Experiment gives MnIrSb (F-43m) a saturation moment per atom of 1.27 μB (C1_b half-Heusler). Calculations on half-Heusler MnIrSb with r2SCAN yield a largest atomic moment of 3.85 μB, a magnetisation of 0.00 T, a size of the spin polarisation at Fermi level of 0.0 % and a lead of parallel spins over the best other order of -1 meV per magnetic atom.
Calculations on Mg2ScO2(BO3) [Cm] with r2SCAN yield a magnetic moment of 0.0 μB/atom.
Calculations on Ba1 Cs2 O6 Xe1 [Fm-3m] with r2SCAN yield a shear modulus of 33.2 GPa and a Young's modulus of 85.4 GPa.
With r2SCAN, we obtain for Ga1 Li1 Pt1 Ti1 [P4/nmm] a density of 8.85 g/cm³, an energy above competing phases of 302 meV/atom, a cohesive energy of 4.26 eV/atom and a states at Fermi level of 0.31 per eV per atom.
With r2SCAN, we obtain for Cu2 O5 W1 Zn1 [P4/n] a calculated band gap of 1.0 eV.
Calculations on Br3 Cs1 Sr1 [Imma] with HSEsol yield a formation energy of -2.2 eV/atom.
With PBEsol, we obtain for H13 Ti2 V4 [Amm2] a density of 4.52 g/cm³ and a states at Fermi level of 0.32 per eV per atom.
With r2SCAN, we obtain for F15 Mg2 Zr3 [P2/m] (remark: the magnetic order is undecided) a largest atomic moment of 0.16 μB, a magnetisation of 0.00 T, a size of the spin polarisation at Fermi level of 53 % and a lead of parallel spins over the best other order of 11 meV per magnetic atom.
Calculations on Al1 Os2 Ti1 [Fm-3m] with r2SCAN yield a density of 13.42 g/cm³, an energy above competing phases of -10 meV/atom, a cohesive energy of 6.79 eV/atom and a states at Fermi level of 0.62 per eV per atom.
Calculations on ordered Ge0.5Si0.5 [R-3m] with r2SCAN yield a density of 3.91 g/cm³, an energy above competing phases of 14 meV/atom and a cohesive energy of 4.26 eV/atom.
As measured, AgBiS2 (P-3m1) has a volume of 22.79 Å³/atom (diffraction). Calculations on AgBiS2 [R-3m] with r2SCAN+rVV10 yield a volume of 22 Å³/atom.
With r2SCAN, we obtain for Al1 H1 Si1 Sr1 [P3m1] a density of 3.11 g/cm³, an energy above competing phases of -54 meV/atom and a cohesive energy of 3.62 eV/atom.
With r2SCAN, we obtain for Rb6NaSbTe [Imm2] a density of 2.41 g/cm³, an energy above competing phases of 91 meV/atom and a cohesive energy of 1.71 eV/atom.
With r2SCAN, we obtain for La1 O3 Pm1 [Cm] (remark: 4f moments left out) a magnetic moment of 0.0 μB/atom.
With r2SCAN, we obtain for Fe3 K1 O5 [R32] a formation energy of -1.7 eV/atom.
With r2SCAN+rVV10, we obtain for F4 Si1 [P42/nmc] a formation energy of -3.4 eV/atom.
With r2SCAN, we obtain for K1 Ni4 Se3 [P4/mmm] a formation energy of -0.4 eV/atom.
Calculations on Heusler Ni2MnSn (transition: Curie) with PBE linear response, mean field yield a mean-field Curie temperature by linear response of 426 K.
With r2SCAN+rVV10, we obtain for Bi2 Se4 Sn1 [R-3m] a magnetic moment of 0.0 μB/atom.
Calculations on K2MoCl4 [I4/mmm] with r2SCAN+rVV10 yield a volume of 28 Å³/atom.
Calculations on Ca2 H5 Pt1 [Cmmm] with r2SCAN yield a formation energy of -0.6 eV/atom.
With DD-r2SCANH with spin-orbit coupling, we obtain for RbGeBr3 [R3m] an excess of the least direct gap over the band gap by DD-r2SCANH of 0.00 eV.
Calculations on Co1 H5 Mn2 Na1 P1 [I4mm] with r2SCAN+rVV10 yield a volume of 10 Å³/atom.
With r2SCAN, we obtain for Hf1 N1 V1 [P4/nmm] a bulk modulus of 247 GPa.